Calculated properties

Task: estimate the r2SCAN meta-GGA result for orthorhombic O3 S1 (space group P2$_1$2$_1$2$_1$).
Answer: average volume per atom 14 Å³/atom
As measured, O3 S1 (Pna21) has a volume of 14.49 Å³/atom (diffraction).

Task: estimate the r2SCAN+rVV10 result for ZrTe2 (space group P-3c1).
Answer: ΔH$_f$ -1.0 eV per atom
Experimentally, ZrTe2 (P-3m1) has a formation enthalpy of -294.1 kJ/mol (powder, 298.15 K, fluorine combustion calorimetry).

Q: What does PBEsol ΔSCF, scaled to measurement give for orthorhombic Gd1 La1 O3 (space group Pnma)?
A: The estimated energy of the first Ce³⁺ 4f–5d absorption band is 3.78 eV.

Task: estimate the the study of doping limits (r2SCAN+rVV10, against HSE06's band edges) result for orthorhombic C1 N4 Sr4 (space group Pnma).
Answer: p-type dopability limit above the valence band edge 0.56 eV, n-type doping limit below the conduction band minimum -0.10 eV and larger of the n-type and p-type doping limits 0.56 eV

Task: estimate the r2SCAN meta-GGA result for La7Pt4Sn2 (space group I4cm).
Answer: average volume per atom 29 Å³/atom

Task: estimate the r2SCAN meta-GGA result for Ti6NiPd (space group F4132).
Answer: shear modulus of elasticity 43 GPa and modulus of elasticity 116 GPa

Q: What does r2SCAN meta-GGA give for a (101) slab of orthorhombic Cu1 In1 Sr1 (space group Pnma)?
A: The NH$_3$ adsorption energy ΔE$_{ads}$ in the molecular state from r2SCAN is -0.71 eV.

Task: estimate the r2SCAN meta-GGA result for the (001) surface of Nd2Ni2Sn (space group Immm) (no spin).
Answer: vacuum work function 2.1 eV

Q: What does r2SCAN+rVV10 give for CsRbSc2O4 (space group P4/nmm)?
A: The average volume per atom is 18 Å³/atom.

Q: What does r2SCAN+rVV10 give for monoclinic Ag2 Ca1 O4 Sn1 (space group C2/c)?
A: The net spin moment is 0.0 μ_B/atom.

Q: What does r2SCAN meta-GGA give for orthorhombic Ba1 Ni2 P4 (space group Cccm)?
A: The shear modulus of elasticity is 60 GPa and the modulus of elasticity is 150 GPa.

Task: estimate the an optimally tuned hybrid result for trigonal Be12 C5 Mg1 N2 (space group P$\bar{3}$m1).
Answer: computed energy gap 2.5 eV